DFT results

Calculations on orthorhombic ordered BaSe0.25Te0.75 [Pmmm] with r²SCAN (remark: without LO-TO splitting) yield a top optical phonon of 121 cm⁻¹.

Calculations on tetragonal ordered In0.25Ga0.5Al0.25Sb [I-4] (+3% [110] uniaxial strain) with GGA-PBEsol (remark: without LO-TO splitting) yield a top optical phonon of 294 cm⁻¹.

Calculations on orthorhombic MnO2 [Pnnm] (at a pressure of 4.5 GPa) with WC (remark: doubtful: the gap is so narrow that the bands may be crossed or inverted) yield a computed band gap of 0.05 eV. In the lab, MnO2 (P42/mnm) at ambient pressure shows a band gap of 0.26 eV (powder).

With rSCAN, we obtain for YInH6 [R-3m] a computed band gap of 0.00 eV.

With r2SCAN+D4, we obtain for monoclinic InBiSb2O6 [Pc] a computed band gap of 2.86 eV.

With r²SCAN, we obtain for trigonal Cd5HgS4Se2 [P-3m1] an energy of formation of -0.59 eV per atom.

With r2SCAN+SOC, we obtain for LaAu2AgAl2 [P-3m1] (on the lattice of SrAu2AgAl2) a density of states within about 0.2 eV of the Fermi level of 0.460 states/eV per atom.

Calculations on trigonal PbZnTe2 [P3m1] with HSE (remark: doubtful: it includes the strain energy of another functional's geometry) yield an energy of formation of -0.34 eV per atom.

With GGA-PBEsol, we obtain for monoclinic Au2Cu [C2/m] a volume of 15.2 Å³ per atom.

With PET-OMAD-S (machine-learned potential), we obtain for orthorhombic ordered Cd0.25Hg0.75S0.25Te0.75 [Amm2] (+1.6% biaxial strain parallel to (001)) (remark: without LO-TO splitting) a top optical phonon of 217 cm⁻¹.

Calculations on Ga2Al3PSb4 [R3m] with PET-OMat-S (machine-learned potential) (remark: without LO-TO splitting) yield a top optical phonon of 410 cm⁻¹.

Calculations on tetragonal Ti4Pt4In2BiSb [I-4] ([110] axis strained by +4.5%, remaining dimensions unchanged) with HSE yield a computed band gap of 1.04 eV.

With r²SCAN, we obtain for monoclinic Na2BiInSe4 [P2/m] (remark: without LO-TO splitting) a top optical phonon of 187 cm⁻¹.

With PET-OMAD-S (machine-learned potential), we obtain for LuTi2Ga4 [I4/mmm] a volume of 16.8 Å³ per atom.

With r²SCAN, we obtain for rhombohedral InGa2B2As5 [R3m] (at a pressure of 6 GPa) a volume of 18.9 Å³ per atom.

Calculations on Pt5Al3 [Cmmm] with PET-OMAD-S (machine-learned potential) yield a bulk modulus of 209 GPa.

Calculations on triclinic CuNb2S5O [P1] with r²SCAN yield an energy of formation of -0.95 eV per atom.

With LDA, we obtain for cubic ordered Al0.75Ga0.25Te [Pm-3m] a density of states within about 0.4 eV of the Fermi level of 0.346 states/eV per atom and a highest zone-centre vibration of the computed cell of 167.3 cm⁻¹.

With LDA+U, we obtain for trigonal KFeO6Cl [P312] (remark: doubtful) a mean electron mass of 3.17 electron masses.

With MS0, we obtain for orthorhombic Al5N3O3 [Pmm2] a volume of 11.3 Å³ per atom.

With GGA-PBEsol, we obtain for trigonal MgCdZnO3 [P3m1] (at a pressure of 15 GPa) (remark: without LO-TO splitting) a top optical phonon of 695 cm⁻¹.

With GGA-PBEsol, we obtain for tetragonal IrCuZnSn [I-4m2] a bulk modulus of 171 GPa.

With r2SCAN+rVV10, we obtain for NaMnSb [P4/nmm] (-1% uniaxial strain along [100]) a net moment of 0.00 μB per atom.

With r²SCAN, we obtain for LN-type ZnTiO3 ([1-100] axis strained by +1.6%, remaining dimensions unchanged) (remark: without LO-TO splitting) a top optical phonon of 770 cm⁻¹.

Calculations on orthorhombic Zr3Mg [Pmmm] (using the Zr3Zn cell parameters) with HSE yield a lowest optical phonon at the zone centre (negative if imaginary) of 116.2 cm⁻¹.

Calculations on cubic Pt3Rh [Pm-3m] (at a pressure of 4 GPa) with HSE12s+SOC yield a lowest optical phonon at the zone centre (negative if imaginary) of 135.7 cm⁻¹.

With r²SCAN, we obtain for tetragonal Sr2InO4 [I4/mmm] an energy of formation of -2.26 eV per atom.

Calculations on monoclinic Mg2V2O7 [C2/m] (using the Cd2V2O7 cell parameters) with M08-SO yield a computed band gap of 7.58 eV.

Calculations on hexagonal Hf2ZnN [P6_3/mmc] with vdW-DF-cx yield a computed band gap of 0.00 eV.

Calculations on Ba2MgSeO6 [Fm-3m] with r²SCAN yield a density of 6.234 g/cm³, a mean distance to the nearest neighbour of 2.062 Å, a lattice constant a of 7.963 Å and a mean distance from the Se site to its 6 nearest neighbours of 1.834 Å.

Calculations on cubic MgAgCuIn [F-43m] with SCAN yield a density of states within about 0.2 eV of the Fermi level of 0.193 states/eV per atom and a mean Fermi velocity of 14.29 10⁵ m/s.

With HSE03, we obtain for MgMnCo2 [P4/mmm] (-2.25% biaxial strain in the (001) plane) (remark: doubtful: it relaxed to a cell whose proportions differ from the given one's by over 8%) a net moment of 1.90 μB per atom.